DFT results

Q: What does DFT-PBEsol give for Ge3S2Se in P-3m1?
A: The bulk elastic modulus is 70 GPa.

Q: What does SevenNet-l3i5 (machine-learned potential) give for Hf3N5V2 in Immm, No. 71?
A: The softest optical mode frequency at q = 0 (negative if unstable) is 54.64 cm⁻¹.

Task: estimate the DFT-PBEsol result for AgAu2 in Immm, No. 71.
Answer: distance from Au to its farthest first-shell neighbor 2.886 Å

Task: estimate the DFT (r2SCAN) result for CsCl-type AlNi.
Answer: N(E) within ~0.2 eV of EF 0.404 states/eV per atom and avg. Fermi velocity vF 7.156 10⁵ m/s

Q: What does DFT-PBEsol give for Al2BGaN4 in Pmm2, No. 25 (remark: doubtful: it includes the strain energy of another functional's geometry)?
A: The energy relative to the ordered Pm structure is -3.138 meV atom⁻¹.

Q: What does DFT-PBEsol give for GaIn2P3 in Imm2, No. 44 (-1.6% uniaxial strain parallel to [010])?
A: The calculated band gap Eg is 0.82 eV.

In the lab, CuIr2S4 (triclinic charge-ordered low-temperature phase, P-1) shows a band gap of 0.15 eV (single crystal, infrared reflectance).
Task: estimate the DFT (LDA) result for spinel CuIr2S4.
Answer: calculated band gap Eg 0.00 eV

Q: What does GW (G₀W₀@PBEsol) give for Ge4S2SeTe in Pm, No. 6?
A: The calculated band gap Eg is 1.05 eV.

Q: What does DFT-PBE give for CoIr in P6_3/mmc, No. 194 (remark: not the ground state)?
A: The N(E) within ~0.2 eV of EF is 1.401 states/eV per atom, the avg. Fermi velocity vF is 3.132 10⁵ m/s, the spin polarization around the Fermi energy is -14.57 % and the largest on-site spin moment is 1.530 Bohr magnetons.

Task: estimate the DFT-PBE result for Cd3STe2 in Cm, No. 8 ((001)-plane biaxial strain: +2.4%).
Answer: energy difference ΔE with respect to the unstrained lattice 7.326 meV atom⁻¹ and mean in-plane stress σ∥ (positive = tensile) 1.572 GPa

Q: What does DFT-PBEsol give for FHK2 in P4/mmm, No. 123 ((110)-plane biaxial strain: +1%)?
A: The unit cell dimension a is 3.845 Å, the lattice parameter c is 5.462 Å, the D_calc is 2.020 g cm⁻³, the average nearest-neighbor distance is 2.700 Å, the minimum distance from H to its nearest neighbors is 2.700 Å and the distance from H to its farthest first-shell neighbor is 2.738 Å.

In the lab, O2Si (P42/mnm) shows a volume of 7.77 Å³/atom (diffraction).
Q: What does non-SCC DFTB (tight binding) give for rutile-type O2Si?
A: The atomic volume is 7.5 Å^3/atom.

Task: estimate the DFT (r2SCAN) result for HfTi3O8 in C2/m (+0.75% uniaxial strain along [001]).
Answer: atomic volume 10.9 Å^3/atom

Q: What does DFT (LDA) give for PtSiTi in F-43m, No. 216?
A: The ΔHf is -0.98 eV per atom.

Task: estimate the optB88-vdW result for MoSe4W in P-6m2, No. 187 (-2.25% uniaxial strain parallel to [0001]).
Answer: energy difference ΔE with respect to the unstrained lattice 1.738 meV atom⁻¹ and uniaxial stress (tension positive) -1.210 GPa

Q: What does rev-vdW-DF2 give for Mo3O12W in Pm, No. 6 (+2.4% uniaxial strain parallel to [100])?
A: The calculated smallest valence-to-conduction band gap at the same k-point is 2.624 eV.

Q: What does DFT-PBEsol give for CaHfNi4Si4 in C2/m (-1% uniaxial strain along [100])?
A: The N(E) within ~0.2 eV of EF is 0.586 states/eV per atom, the energy difference ΔE with respect to the unstrained lattice is 0.692 meV atom⁻¹ and the uniaxial stress (tension positive) is -1.594 GPa.

Task: estimate the DFT (LDA) result for B2 PbSe (remark: doubtful).
Answer: N(E) within ~0.4 eV of EF 0.397 states/eV per atom

Experimentally, CuAlSe2 (I-42d) has a density of 4.69 g/cm³ (chalcopyrite, 298 K) and a = 5.61, c = 10.92 Å (chalcopyrite, 298 K).
Q: What does DFT-PBE give for chalcopyrite CuAlSe2 in I-42d?
A: The D_calc is 4.639 g cm⁻³, the average nearest-neighbor distance is 2.433 Å, the unit cell dimension a is 5.647 Å, the lattice parameter c is 11.15 Å and the mean Al-site bond distance (CN = 4) is 2.430 Å.

Q: What does DFT-PBEsol give for In5Sn in R32?
A: The ΔHf is 0.01 eV per atom.

Q: What does rev-vdW-DF2 give for CuO3SnZn in P4mm, No. 99?
A: The ΔHf is -1.03 eV per atom.

Q: What does DFT (r2SCAN) give for Pb2SSe in P4/mmm, No. 123?
A: The D_calc is 7.758 g cm⁻³, the average nearest-neighbor distance is 3.039 Å, the unit cell dimension a is 4.301 Å, the lattice parameter c is 6.078 Å and the shortest Pb–X distance (X any atom) is 3.039 Å.

Q: What does PET-OMAD-S (machine-learned potential) give for Ta in Im-3m, No. 229 (sheared by +2.25% between the [110] and [001] axes)?
A: The energy difference ΔE with respect to the unstrained lattice is 0.916 meV atom⁻¹ and the shear stress is 0.705 GPa.

Task: estimate the PW91 result for O4ScTa in Cmc2_1, No. 36.
Answer: electron band mass 2.10 m₀

Task: estimate the DFT (LDA) result for AlN2Nb in P-3m1, No. 164 ((0001)-plane biaxial strain: -1.2%).
Answer: atomic volume 9.2 Å^3/atom

Experiment gives GaP0.6As0.4 (alloy, F-43m) a smallest direct gap of 2.16 eV (polycrystal, 1e+17 carriers per cm³, 300 K, electroreflectance).
Task: estimate the HSE06+D3(BJ) result for As2Ga5P3 in R3m, No. 160.
Answer: calculated smallest valence-to-conduction band gap at the same k-point 1.715 eV

In experiments on AlIn3P4 (alloy, P63mc), the band gap is 2.05 eV (nanostructure, 300 K, cathodoluminescence).
Task: estimate the PBE0@PBE result for AlIn3P4 in P-43m, No. 215 ((001)-plane biaxial strain: +1.2%).
Answer: calculated smallest valence-to-conduction band gap at the same k-point 2.391 eV

Q: What does DFT-PBEsol give for CdCoMg2O4 in Pm, No. 6?
A: The net magnetic moment μ is 0.38 μB per atom.

Measurements on HgMg3 (P63/mmc) find a = 4.86, c = 8.64 Å (Na3As type).
Task: estimate the DFT-PBE result for HgMg3 in P6_3/mmc, No. 194.
Answer: D_calc 5.334 g cm⁻³, average nearest-neighbor distance 3.063 Å, unit cell dimension a 6.292 Å, lattice parameter c 4.966 Å and mean Hg-site bond distance (CN = 12) 3.105 Å

Task: estimate the DFT-PBE result for Au4BeS6 in R-3m, No. 166.
Answer: D_calc 6.352 g cm⁻³, average nearest-neighbor distance 2.396 Å, unit cell dimension a 7.503 Å, lattice parameter c 15.91 Å and mean S-site bond distance (CN = 3) 2.371 Å

Q: What does DFT-PBE give for Cu2Zn in I4/mmm, No. 139 ((001)-plane biaxial strain: +2%) (remark: doubtful)?
A: The energy difference ΔE with respect to the unstrained lattice is 0.843 meV atom⁻¹.

Task: estimate the TPSS result for Ba3NiO9Ta2 in P-3m1, No. 164.
Answer: largest on-site spin moment 1.650 Bohr magnetons